According to DFT (LDA), Li2K2SeTe (space group P4mm) has a calculated min. direct gap of 2.462 eV. According to mTASK, Li2SiO3 (space group Cmc21) has a calculated min. direct gap of 8.875 eV. According to DFT-HSE06, BeZn4S4Te (space group R3m) (-3.6% uniaxial strain along [11-20]) has a calculated min. direct gap of 0.818 eV, a strain energy of 7.770 meV atom⁻¹ and a uniaxial tensile stress (negative in compression) of -3.447 GPa. At the r2SCANh level, TiBi2SrO6 (space group R3) (under 4 GPa) shows a calculated min. direct gap of 3.938 eV. At the r2SCANh level, Hf2PbSrO6 (space group Imm2) (ε_[001] = -2%, uniaxial) shows a calculated min. direct gap of 4.846 eV. At the HISS+SOC level, ordered MgSe0.25Te0.75 (space group I-42m) shows a calculated min. direct gap of 3.213 eV. According to DFT-HSE06, GaInNa2Te4 (space group I-42m) has a calculated min. direct gap of 1.361 eV. At the DFT (LDA) level, IrNaCs2Cl6 (space group Fm-3m) (ε_[110] = -0.8%, uniaxial) shows a calculated min. direct gap of 1.268 eV. At the evGW0@r2SCAN level, Zn2CaPCl3 (space group Pm) (at the lattice parameters of CaZn2PBr3) shows a calculated min. direct gap of 4.120 eV. According to DFT-PBEsol, YNaSe2 (space group R-3m) (at the lattice parameters of NaInSe2) has a calculated min. direct gap of 2.407 eV. In experiments on unstrained BAs (zinc blende, F-43m), the smallest direct gap is 4.12 eV (300 K, spectroscopic ellipsometry). At the DFT-PBEsol level, cubic BAs (+1.12% shear, axes [110] and [001]) shows a calculated min. direct gap of 3.123 eV. At the DD-r2SCANH+SOC level, RhLiS2 (space group P-3m1) (+1.5% shear, axes [0001] and [1-100]) shows a calculated min. direct gap of 1.935 eV. According to DD-RSH-CAM, Sc2Ca3O6 (space group I4/mmm) (at the lattice parameters of Ca3Al2O6) has a calculated min. direct gap of 6.189 eV. At the DFT-HSE06 level, Sn2Ge3S2Se3 (space group R3m) shows a calculated min. direct gap of 0.509 eV. According to DFT-PBEsol, HfSc2SrO6 (space group P-3m1) has a calculated min. direct gap of 3.244 eV. Measurements on Bi2S3 (Pnma) find a smallest direct gap of 1.7 eV (electrodeposited film). At the DD-RSH-CAM+SOC level, bismuthinite (Bi2S3) (-2.4% uniaxial deformation along [001], cell otherwise fixed) shows a calculated min. direct gap of 1.373 eV. Experiment gives HfPbO3 (perovskite, Pbam) a band gap of 3.4 eV (optical measurement). At the GLLB-SC level, HfPbO3 (space group R-3) shows a calculated min. direct gap of 5.901 eV. According to DFT-HSE06, SnAgCl3 (space group P1) has a calculated min. direct gap of 4.211 eV. At the DFT-r2SCAN level, BiTlTe2 (space group R3m) shows a calculated min. direct gap of 0.822 eV. At the GW (G0W0@HSE06) level, GaCdInF6 (space group P312) shows a calculated min. direct gap of 6.210 eV. At the DFT-HSE06 level, Cs2AcLaSe4 (space group P2/m) shows a calculated min. direct gap of 3.066 eV, a reciprocal of the direction-averaged inverse hole effective mass of 0.623 m_e, a G_VRH of 17.87 GPa, an E_VRH of 45.10 GPa, a Voigt-Reuss-Hill Poisson ratio ν_VRH of 0.262 and an aggregate compressional wave velocity V_P of 3.256 km/s. At the DFT-HSE06 level, Al7P2As3Sb2 (space group R3m) (+3% equibiaxial strain in (10-10)) shows a calculated min. direct gap of 0.863 eV, a strain energy of 19.19 meV atom⁻¹ and a mean in-plane stress σ_∥ (positive = tensile) of 4.142 GPa. According to DFT-HSE06, Cd4SSe2Te (space group R3m) (-1% equibiaxial strain in (10-10)) has a calculated min. direct gap of 0.815 eV, a strain energy of 1.355 meV atom⁻¹ and a mean in-plane stress σ_∥ (positive = tensile) of -0.735 GPa. At the DFT-HSE06 level, GaAlTe3 (space group Cc) (+1% equibiaxial strain in (100)) shows a calculated min. direct gap of 1.404 eV, a strain energy of 1.056 meV atom⁻¹ and a mean in-plane stress σ_∥ (positive = tensile) of 0.505 GPa. According to HISS, HfCdCu2Se2Te2 (space group Fmm2) (+1% biaxial (001) strain at constant perpendicular cell length) has a calculated min. direct gap of 2.049 eV. According to DFT-HSE06, GaNaRb2I4 (space group P2/m) (under 1 GPa) has a calculated min. direct gap of 3.803 eV. Experimentally, unstrained GaAgTe2 (chalcopyrite, I-42d) has a band gap of 1.32 eV (300 K). At the DD-r2SCANH level, chalcopyrite GaAgTe2 (-1.5% equibiaxial strain in (110)) shows a calculated min. direct gap of 1.340 eV. At the DFT-HSE06 level, ordered GeS0.25Te0.75 (space group R-3m) shows a calculated min. direct gap of 0.463 eV. At the HLE17 level, AgScS2 (space group P3m1) shows a calculated min. direct gap of 2.275 eV. According to r2SCANh, Sc3Cu3SiSe8 (space group P-4) (-3.6% biaxial (001) strain at constant perpendicular cell length) has a calculated min. direct gap of 2.420 eV. At the HISS level, SnGe5 (space group P-4m2) (remark: doubtful) shows a calculated min. direct gap of 0.668 eV. At the GW (G0W0@r2SCAN) level, beta-Mo2ZrO8 shows a calculated min. direct gap of 4.703 eV.